Computed values

Crystal  Symmetry  System  Theory  Remark  Result  observed
Rb2Zn3S4  Ibam  -  r2SCAN  -  V/N 24.0 Å^3/atom  -
Sc5Al2O2  Imma  -  r2SCAN  -  r2SCAN electron-phonon resistivity at 300 K in the lowest-resistivity direction, including any SOC correction 74.27 micro-ohm cm  -
CaFe2O4-type Gd2BaO4  -  (100) slab  r2SCAN  -  surface energy per unit area 0.93 J/m²  -
SnMgCu2S4  I-4  temperature: 300  Boltzmann equation in r2SCAN+rVV10  -  BTE-calculated mean phonon thermal conductivity κ_ph at 300 K using the r²SCAN functional 6.76 W/(m K); κ_lat along the lowest-conductivity axis (T = 300 K, r2SCAN+rVV10) 6.37 W/(m K); r2SCAN+rVV10 anisotropy ratio (max/min) of the lattice thermal conductivity at 300 K 1.09; mean relative phonon linewidth at 300 K (dispersion-corrected r2SCAN) 3.2 %; proportion of κ_L due to wave-like phonon tunnelling at 300 K (Boltzmann equation, r2SCAN) 2.12 %  -
W2Ba3O9  R-3c  -  HSE06  -  V/N 15.0 Å^3/atom  volume 14.77 Å³/atom (diffraction)
La3SiTe2  Fddd  -  r2SCAN+rVV10  -  elastic shear modulus 33 GPa; elastic modulus (E) 84 GPa  -
ordered Mg0.8Hg0.2S  Cmc21  -  HSE06  -  net magnetic moment μ 0.00 μB/atom  -
orthorhombic MnCoSi  Pnma  -  r2SCAN  -  formation energy per atom -0.46 eV atom⁻¹  -
Zn2Al2S5  P21  -  r2SCAN  -  formation energy per atom -1.14 eV atom⁻¹  -
RhLi3H4  Cmcm  -  HSE06+D3  -  net magnetic moment μ 0.00 μB/atom  -
PtSrGe  P213  -  r2SCAN  -  net magnetic moment μ 0.00 μB/atom  -
W8Ti  I4/mmm  (210) slab  r2SCAN  -  surface energy per unit area 3.84 J/m²  -
Nd2BaS4  Pnma  -  r2SCAN+rVV10  4f moments left out  net magnetic moment μ 0.00 μB/atom  -
TbSnO3Cl  C2/m  -  r2SCANh  -  formation energy per atom -2.64 eV atom⁻¹  -
Al4Zn2Na  Cmmm  (100) slab  r2SCAN  -  surface energy per unit area 0.81 J/m²  -
TiVP2O8  C2/m  temperature: 300  Boltzmann equation in the hybrid HSE06  -  average fractional linewidth Γ/ω at T = 300 K from the HSE06 phonon BTE 1.07 %; coherence fraction κ_C/κ_L at 300 K (HSE06, BTE) 1.87 %  -
GeIBr  R-3m  -  HSE06+D3  -  V/N 31.3 Å^3/atom  -
hcp V  -  -  Meep, on r2SCAN  -  wire-grid PER at 193 nm 8.1 dB; wire-grid polarizer transmittance at 193 nm 27 %  -
GaSiTe  R-3m  -  TASK  -  TASK-calculated energy separation between the lowest direct gap and the fundamental gap 0.41 eV  -
La4GeTe3  Cmmm  -  r2SCAN  -  D_calc 6.23 g/cm3; energy relative to the most stable decomposition products 1 meV per atom; electronic density of states at the Fermi level N(E_F) 0.42 per eV per atom  -
rubicline (AlRbSi3O8)  -  (110) slab  r2SCAN  perhaps lowered by a distortion  surface energy per unit area 1.02 J/m²  -
In4As3Se  I-42m  -  r2SCAN+rVV10  -  elastic shear modulus 12 GPa; elastic modulus (E) 32 GPa  -
Hf3CSb  Cmcm  -  PBEsol  -  ω_ln 16.3 meV; λ × mean-squared phonon energy 256 meV²  -
beta-Mg2P2O7  C2/m  -  HSE06  -  hole Fermi surface complexity factor (HSE06) 1.3; hole mass m_h along the lowest-mass direction with the HSE06 hybrid functional 1.60 m_e; HSE06 hole effective mass along the heaviest direction 10.36 m_e; smallest HSE06 direct gap between the top two valence bands near the band edge 0.22 eV; assured hole complexity factor calculated with the HSE06 hybrid functional 1.3; assured m*_DOS,h (HSE06) 2.60 m_e  -